Calculated properties

At the DD-RSH-CAM level, ScWN3 [Ama2] (on the lattice of YWN3) shows a calculated lowest direct bandgap of 2.257 eV. In experiments on CdS (P63mc), the band gap is 2.42 eV (bulk). According to mBEEF, rock salt cadmium sulfide has a calculated lowest direct bandgap of 2.398 eV. At the GW (G0W0@r2SCAN) level, ordered Hg0.4Zn0.6S [No. 160] shows a calculated lowest direct bandgap of 1.491 eV. According to DFT-HSE06, RbNaTeCl6 [P312] (-1.2% uniaxial strain along [1-100]) has a calculated lowest direct bandgap of 3.983 eV. At the DFT-HSE06 level, SiGe3 [R3m] (+1.5% biaxial strain in the (0001) plane) shows a calculated lowest direct bandgap of 0.730 eV, a strain energy per atom of 5.889 meV/atom and a mean biaxial stress (tension positive) of 2.760 GPa. At the DFT-PBEsol level, K2Li2ThO4 [No. 12] (-0.75% (001) biaxial strain) shows a calculated lowest direct bandgap of 3.153 eV. At the DFT-HSE06 level, BaSr2Sb2 [No. 164] (remark: doubtful: two programs disagree under PBEsol) shows a calculated lowest direct bandgap of 2.115 eV. According to r2SCAN+SOC, Ge3S5Se [No. 146] has a calculated lowest direct bandgap of 0.973 eV. According to r2SCANh, CdHgBe4S6 [No. 156] has a calculated lowest direct bandgap of 1.478 eV. At the DFT (LDA) level, Pb3SrNb2O9 [No. 164] (at the lattice parameters of Ba3SrNb2O9) shows a calculated lowest direct bandgap of 2.278 eV. At the DFT-HSE06 level, Ru2O3 [Immm] (remark: doubtful) shows a calculated lowest direct bandgap of 0.365 eV. At the DD-RSH-CAM level, MgCd2WO6 [No. 146] (at 10 GPa) shows a calculated lowest direct bandgap of 5.218 eV. As measured, OsSi (P213) has a band gap of 0.34 eV (cubic FeSi type, 300 K). At the SOGGA11-X level, FeSi-type OsSi [P213] shows a calculated lowest direct bandgap of 2.909 eV. According to DD-PBE0, strontium nickelate [No. 186] has a calculated lowest direct bandgap of 3.484 eV. According to HSE06+D3(BJ), AcF2I [No. 164] (-2.4% strain along the [1-100] axis, no transverse cell relaxation) has a calculated lowest direct bandgap of 5.212 eV, a strain energy per atom of 5.078 meV/atom and a uniaxial stress (tension positive) of -3.004 GPa. According to DD-RSH-CAM, ordered Ga0.2Al0.8P [No. 82] (+0.8% (001) biaxial strain) has a calculated lowest direct bandgap of 2.931 eV. At the TASK level, MgZnHg2S4 [No. 121] shows a calculated lowest direct bandgap of 1.992 eV. According to GW (G0W0@HSE06), B3 calcium telluride (at 1.5 GPa) has a calculated lowest direct bandgap of 4.930 eV. At the DFT-r2SCAN level, AlB2PAs2 [No. 44] (uniaxial strain ε = +2% along [010]) shows a calculated lowest direct bandgap of 1.516 eV. According to DFT (LDA), BaSr2O3 [No. 71] has a calculated lowest direct bandgap of 2.237 eV. According to DFT-HSE06, ordered Cd0.5Hg0.5Te [No. 25] has a calculated lowest direct bandgap of 0.652 eV. At the DFT (LDA) level, CsRbPb2STe2 [No. 8] (sheared by +1.8% between the [001] and [010] axes) shows a calculated lowest direct bandgap of 1.290 eV. At the DFT-HSE06 level, ScIn2AlN4 [No. 38] (at 5 GPa) shows a calculated lowest direct bandgap of 2.498 eV. According to DFT-HSE06, Rb2PdS2 [No. 71] (uniaxial strain ε = -0.5% along [100]) has a calculated lowest direct bandgap of 2.837 eV. According to DFT-HSE06, CsRb3K2As2 [P3m1] (+2% uniaxial strain along [0001], other dimensions held) has a calculated lowest direct bandgap of 0.616 eV. At the DFT-HSE06 level, SiCN2 [No. 31] (+1% (001) biaxial strain) shows a calculated lowest direct bandgap of 3.480 eV. At the DFT-PBEsol level, CsMg4P2As [No. 123] shows a calculated lowest direct bandgap of 1.283 eV. At the DSH level, CdI2-type silicon disulfide (+1.5% (0001) biaxial strain) shows a calculated lowest direct bandgap of 3.257 eV. In experiments on CeO2 (Fm-3m), the smallest direct gap is 3.37 eV (fluorite, powder, diffuse reflectance). At the M05 level, ceria (CeO2) [No. 225] shows a calculated lowest direct bandgap of 4.551 eV. According to B1WC, thortveitite-type scandium disilicate (uniaxial strain ε = +0.5% along [001]) has a calculated lowest direct bandgap of 6.298 eV. According to optB88-vdW, strontium zirconate [No. 62] (sheared by +2.25% between the [010] and [100] axes) has a calculated lowest direct bandgap of 3.794 eV. At the DFT (LDA) level, K2CdSnS4 [I-42m] (at 6 GPa) shows a calculated lowest direct bandgap of 2.272 eV.